formula; symmetry; case; theory; remark; result; measured
Cu2ZnSnS4; Pmn21; -; PBEsol; -; formation energy -0.48 eV per atom; Cu2ZnSnS4 (I-4): formation enthalpy = -468 kJ/mol, or -0.606 eV per atom (at 298 K, by reaction calorimetry from simple sulphides)
Zn₃O₂Te; #44; -; MACE-MPA-0 (machine-learned potential); -; bulk modulus 80 GPa; -
4H-germanium; -; shear strain of +2.25% between the [1-100] and [0001] directions; PET-OMat-S (machine-learned potential); without LO-TO splitting; highest zone-center phonon 278 cm⁻¹; unstrained Ge (diamond type, Fd-3m): highest zone-centre phonon = 301 cm⁻¹ (Raman scattering)
Ge2ZrSnO6; Fm-3m; -; PBEsol; -; "lowest optical phonon at the zone centre (negative if imaginary) -262.5 cm⁻¹; mean electronic relative permittivity 7.980; long-wavelength refractive index (mean over directions) 2.825; birefringence (extraordinary less ordinary index) 0.000"; -
TiSiO4; Cc; -; MACE-MPA-0 (machine-learned potential); -; volume 19.4 Å³ per atom; -
AuGaS2; P-6m2; -; LDA; -; density of states within about 0.2 eV of the Fermi level 0.303 states/eV per atom; -
AlInCdO₄; #160; -2% strain applied along the [11-20] axis; PBEsol+D3; doubtful: the differences between the cells may be largely numerical noise or rounding; electron effective mass 0.22 electron masses; -
rhombohedral aluminum carbide; -; biaxially strained by +3% in the (0001) plane, cell otherwise fixed; r2SCAN; -; "hole mass (harmonic mean over directions) 0.706 m_e; energy relative to the unstrained cell 27.20 meV/atom; mean in-plane stress, positive in tension 12.12 GPa"; -
TlAlPt₄P₃I₃; #156; -3% strain applied along the [0001] axis; PBE; -; density of states within about 0.4 eV of the Fermi level 0.410 states/eV per atom; -
Nb₂VCN₂; #156; -; r2SCAN; -; volume 10.2 Å³ per atom; -
TiSeTe; #160; -; rev-vdW-DF2; -; volume 25.0 Å³ per atom; -
Pb₆S₅Se; #187; -; PBE; doubtful: it includes the strain energy of another functional's geometry; formation energy -0.49 eV per atom; -
CsGeI₂Br; #5; -; PBE; -; "density 4.396 g/cm³; mean distance to the nearest neighbour 3.126 Å; lattice constant a 8.800 Å; lattice constant b 16.14 Å; lattice constant c 7.215 Å; β of the conventional cell 127.3 °"; -
AgLiCl₂; #31; -; SevenNet-0 (machine-learned potential); -; "shear modulus (Hill average) 5.88 GPa; Young's modulus (Hill average) 16.36 GPa; Poisson's ratio (Hill average) 0.391; longitudinal speed of sound in a polycrystal 3.225 km/s; transverse speed of sound in a polycrystal 1.366 km/s; elastic Debye temperature 158.4 K"; -
PdPt₃GeSi₃; #6; biaxial ε_∥ = -1.5%, (100) plane; vdW-DF2; -; calculated band gap 0.00 eV; -
Ge₂ZrTiO₆; #107; -; MACE-MPA-0 (machine-learned potential); -; lowest optical phonon at the zone centre (negative if imaginary) -161.3 cm⁻¹; -